DFT-PBEsol gives Al$_3$PAs$_2$ (space group P3m1, #156) a formation enthalpy of -0.47 eV/atom.

DFT-PBE gives NiMo (space group Pm-3m, #221) a formation enthalpy of 0.28 eV/atom.

DFT-PBEsol gives B1 lutetium monosulfide a formation enthalpy of -1.97 eV/atom. Experiment gives it a formation enthalpy of -416.6 kJ/mol (powder, 298 K, Knudsen effusion mass spectrometry with Gibbs-Duhem integration).

PET-OMat-S (machine-learned potential) gives LaZn$_5$ (space group P6/mmm, #191) a formation enthalpy of -0.32 eV/atom. As measured, it has a formation enthalpy of -188.4 kJ/mol (powder, 298 K, solution calorimetry in liquid tin).

DFT-PBE gives HfTiC$_2$ (space group P4/nmm, #129) a formation enthalpy of -0.88 eV/atom.

WC predicts that CsMgF3 (space group Pm-3m) has a formation enthalpy of -3.20 eV/atom.

DFT-PBEsol predicts that AlB$_2$N$_2$P (space group P3m1, #156) has a formation enthalpy of -0.69 eV/atom.

DFT-PBEsol predicts that Ba$_2$SrAl$_3$Si$_3$H$_3$ (space group R3, #146) has a formation enthalpy of -0.48 eV/atom.

SevenNet-l3i5 (machine-learned potential) predicts that Ti$_3$VCN$_3$ (space group P4mm, #99) has a formation enthalpy of -1.38 eV/atom.

DFT-PBEsol predicts that CaAl2Si2-type BaMg$_2$As$_2$ (space group P-3m1, #164) has a formation enthalpy of -0.96 eV/atom.

AM05 predicts that Zr$_2$NbCN$_2$ (space group I4mm, #107) (remark: doubtful: it includes the strain energy of another functional's geometry) has a formation enthalpy of -1.48 eV/atom.

revTPSS gives Pb$_3$STe$_2$ (space group P-3m1, #164) a formation enthalpy of -0.44 eV/atom.

DFT-r2SCAN predicts that B$_3$N$_2$As (space group I-4m2, #119) has a formation enthalpy of -0.28 eV/atom.

DFT-PBE predicts that InB$_2$N$_2$P (space group P3m1, #156) has a formation enthalpy of -0.04 eV/atom.

PET-OMat-S (machine-learned potential) gives Ta3HfC4 (space group P4/mmm) a formation enthalpy of -0.75 eV/atom.

DFT-PBEsol gives Mo$_2$CGe (space group P-6m2, #187) a formation enthalpy of -0.07 eV/atom.